Calculated properties

| Crystal | Symmetry | Method | Result | experimental value |
|---|---|---|---|---|
| Cr<sub>4</sub>OF<sub>11</sub> | P2 | r2SCAN+U | magnetic moment per atom 0.69 μ_B/atom | - |
| WMoS4 | Amm2 | GW (G0W0@r2SCAN) | calculated direct band gap 2.11 eV; VBM quasiparticle weight Z 0.75; QP renormalization factor Z<sub>CBM</sub> 0.76; calculated band gap with SOC 1.48 eV; calculated lowest direct energy gap with spin–orbit effects 1.93 eV | WMoS4 (alloy, P63/mmc): smallest direct gap 1.85 eV (photoluminescence), band gap 1.4 eV (photoluminescence at ambient conditions) |